Formula & Space group & Theory & Result & measured \\
\hline
Ti2PdZn & I4/mmm & PET-OMat-S (machine-learned potential) & Hill-averaged shear modulus GH 17.83 GPa; modulus of elasticity (Hill average) 50.87 GPa; C11 125.3 GPa; C12 107.1 GPa; C13 101.0 GPa; C33 178.8 GPa & - \\
Fe2Ni2Tl & R-3m, rhombohedral & SevenNet-0 (machine-learned potential) & Hill-averaged shear modulus GH 28.13 GPa; modulus of elasticity (Hill average) 77.44 GPa; C11 190.8 GPa; C12 102.1 GPa; C13 94.53 GPa; C33 91.77 GPa & - \\
ZrTa2W & P4/mmm, tetragonal & PET-OMat-S (machine-learned potential) & Hill-averaged shear modulus GH 40.98 GPa; modulus of elasticity (Hill average) 112.8 GPa; C11 248.8 GPa; C12 126.3 GPa; C13 106.8 GPa; C33 199.7 GPa & - \\
AgAlSiO4 & I-4, tetragonal & DFT-PBEsol & Hill-averaged shear modulus GH 32.36 GPa; modulus of elasticity (Hill average) 85.55 GPa; C11 122.5 GPa; C12 57.63 GPa; C13 64.46 GPa & - \\
Sc5InN6 & P2/m, monoclinic & MACE-MPA-0 (machine-learned potential) & Hill-averaged shear modulus GH 139.2 GPa; modulus of elasticity (Hill average) 334.8 GPa; νH 0.203; longitudinal sound velocity vl (polycrystalline) 8.629 km s⁻¹; transverse wave speed cT in a polycrystalline solid 5.269 km s⁻¹; θD^el 763.3 K & - \\
Li2MgHgBi2 & P-4m2 & DFT-PBEsol & Hill-averaged shear modulus GH 15.95 GPa; modulus of elasticity (Hill average) 41.54 GPa; C11 59.52 GPa; C12 20.46 GPa; C13 26.13 GPa; C33 50.96 GPa & - \\
WIr7 & Fm-3m, cubic & SevenNet-0 (machine-learned potential) & Hill-averaged shear modulus GH 95.38 GPa; modulus of elasticity (Hill average) 260.6 GPa; C11 396.8 GPa; C12 287.9 GPa; C44 138.9 GPa; νH 0.366 & - \\
In4BiP3 & P-43m, cubic & DFT-PBEsol & Hill-averaged shear modulus GH 25.48 GPa; modulus of elasticity (Hill average) 66.32 GPa; highest Γ-point phonon frequency of the simulation cell 286.6 cm-1; alloy formation enthalpy from the F-43m parent compounds InP and InBi 67.82 meV atom⁻¹; νH 0.301; longitudinal sound velocity vl (polycrystalline) 3.999 km s⁻¹ & - \\
CO2 & Pna2_1, orthorhombic & DFT (r2SCAN) & Hill-averaged shear modulus GH 140.7 GPa; modulus of elasticity (Hill average) 320.8 GPa; νH 0.141; longitudinal sound velocity vl (polycrystalline) 10.22 km s⁻¹; transverse wave speed cT in a polycrystalline solid 6.609 km s⁻¹ & CO2 (Pa-3): Poisson's ratio = 0.26 (80 K), longitudinal speed of sound = 2.9 km/s (80 K, sound velocity measurement by Yamashita and Kato), transverse speed of sound = 1.65 km/s (80 K, sound velocity measurement by Yamashita and Kato); CO2 (solid, Pa-3): Young's modulus = 13.12 GPa (80 K) \\
MgYScNi2 & I-4m2, tetragonal & SevenNet-0 (machine-learned potential) & Hill-averaged shear modulus GH 15.89 GPa; modulus of elasticity (Hill average) 44.80 GPa; C11 88.83 GPa; C12 76.96 GPa; C13 71.49 GPa; C33 136.2 GPa & - \\
ordered InAs0.5Sb0.5 & Pmm2, orthorhombic & DFT-PBEsol & Hill-averaged shear modulus GH 23.06 GPa; modulus of elasticity (Hill average) 59.64 GPa; νH 0.293; theoretical Vickers hardness (Hv, empirical model) 3.482 GPa; longitudinal sound velocity vl (polycrystalline) 3.736 km s⁻¹; transverse wave speed cT in a polycrystalline solid 2.021 km s⁻¹ & - \\
Sr4CdCuP2As2 & Pm, monoclinic & SevenNet-l3i5 (machine-learned potential) & Hill-averaged shear modulus GH 15.53 GPa; modulus of elasticity (Hill average) 40.86 GPa; νH 0.316; longitudinal sound velocity vl (polycrystalline) 3.689 km s⁻¹; transverse wave speed cT in a polycrystalline solid 1.915 km s⁻¹; θD^el 207.8 K & - \\
ordered Zn0.5Hg0.5S0.25Se0.75 & P3m1, trigonal & MACE-MPA-0 (machine-learned potential) & Hill-averaged shear modulus GH 17.44 GPa; modulus of elasticity (Hill average) 46.74 GPa; C11 69.51 GPa; C12 37.78 GPa; C13 31.81 GPa; C33 98.77 GPa & - \\
ordered TiSi0.5Ge0.5 & Amm2, orthorhombic & PET-OMAD-S (machine-learned potential) & Hill-averaged shear modulus GH 78.10 GPa; modulus of elasticity (Hill average) 196.9 GPa; νH 0.260; longitudinal sound velocity vl (polycrystalline) 6.672 km s⁻¹; transverse wave speed cT in a polycrystalline solid 3.798 km s⁻¹; θD^el 508.9 K & - \\
NbW2TiC4 & Cmm2, orthorhombic & PET-OMat-S (machine-learned potential) & Hill-averaged shear modulus GH 163.7 GPa; modulus of elasticity (Hill average) 415.6 GPa; νH 0.269; longitudinal sound velocity vl (polycrystalline) 6.981 km s⁻¹; transverse wave speed cT in a polycrystalline solid 3.922 km s⁻¹; θD^el 586.9 K & - \\
Ba2AsCl & R-3m, rhombohedral & PET-OMAD-S (machine-learned potential) & Hill-averaged shear modulus GH 15.66 GPa; modulus of elasticity (Hill average) 39.27 GPa; C11 51.60 GPa; C12 18.17 GPa; C13 17.28 GPa; C33 34.71 GPa & - \\